Computed values

Within PBEsol, lutetium niobate (LuNbO4) (No. 141) is found to have a conduction-band effective mass of 1.00 mₑ.
MoSeTe (No. 187) was studied in PBE (remark: doubtful: it includes the strain energy of another functional's geometry), where its heat of formation equals -0.5 eV atom⁻¹.
Within HSE06@PBE, Ga8Se5S3 (No. 156) (-0.5% biaxial strain in the (0001) plane) is found to have a computed minimum direct band gap of 2.040 eV.
SnPtS4 (P3m1) was studied in optB88-vdW (remark: doubtful: it includes the strain energy of another functional's geometry), where its heat of formation equals -0.5 eV atom⁻¹.
thortveitite-type magnesium pyrophosphate (-0.8% biaxial strain in the (001) plane) was studied in MACE-MPA-0 (machine-learned potential), where its cell volume per atom equals 11 Å^3/atom. In experiments on unstrained Mg2P2O7 (C2/m), the volume is 10.69 Å³/atom (diffraction).
Within r2SCAN, rocksalt silver chloride is found to have a computed minimum direct band gap of 3.686 eV. Experimentally, it has a smallest direct gap of 5.15 eV (single crystal, direct transition at zone centre).
Within PBEsol, an atomically thin sheet of zirconium monochloride (ZrCl) (+1.6% biaxial strain in its plane) (remark: doubtful) is found to have an average DOS within approximately ±0.2 eV of the Fermi level of 0.220 states/eV per atom.
Within PBE, BiPO5 (No. 9) is found to have a heat of formation of -1.4 eV atom⁻¹.
Within PBE, α-lanthanum dicarbide (at 6 GPa) (remark: without LO-TO splitting) is found to have a highest-frequency Γ mode without LO–TO splitting of 1660 cm^-1.
CrMoN2 (No. 194) (+2.4% biaxial strain in the (0001) plane) was studied in r2SCAN, where its average DOS within approximately ±0.2 eV of the Fermi level equals 0.673 states/eV per atom, its strain energy Es equals 19.65 meV/atom and its direction-averaged in-plane stress σip (positive for tension) equals 14.53 GPa.
TiNb2N3 (No. 71) was studied in MACE-MPA-0 (machine-learned potential), where its Hill-averaged shear modulus GH equals 105.6 GPa and its polycrystalline Young's modulus (Hill) equals 282.3 GPa.
monoclinic GaAlO3 (+1.5% biaxial strain in the (001) plane) was studied in SevenNet-l3i5 (machine-learned potential), where its cell volume per atom equals 11 Å^3/atom.
Gd6Al23B (No. 139) was studied in PBE+U, where its largest local magnetic moment (spin contribution) equals 6.930 μB.
Within PBE, Cd2ZnTe3 (No. 156) (P3m1 order with 17% unlike pairs) is found to have a total energy with respect to the P3m1 configuration with 33% unlike-atom pairs of 0.076 meV/atom.
Within r2SCAN, Na2Mg2CS (No. 99) (+0.75% biaxial strain in the (001) plane) is found to have a hole effective mass (harmonic mean over directions) of 0.951 mₑ.
Within PBE+U, CaMnBO4 (No. 37) is found to have a cell parameter a of 8.234 Å, a b of 16.16 Å and a unit-cell parameter c of 5.905 Å.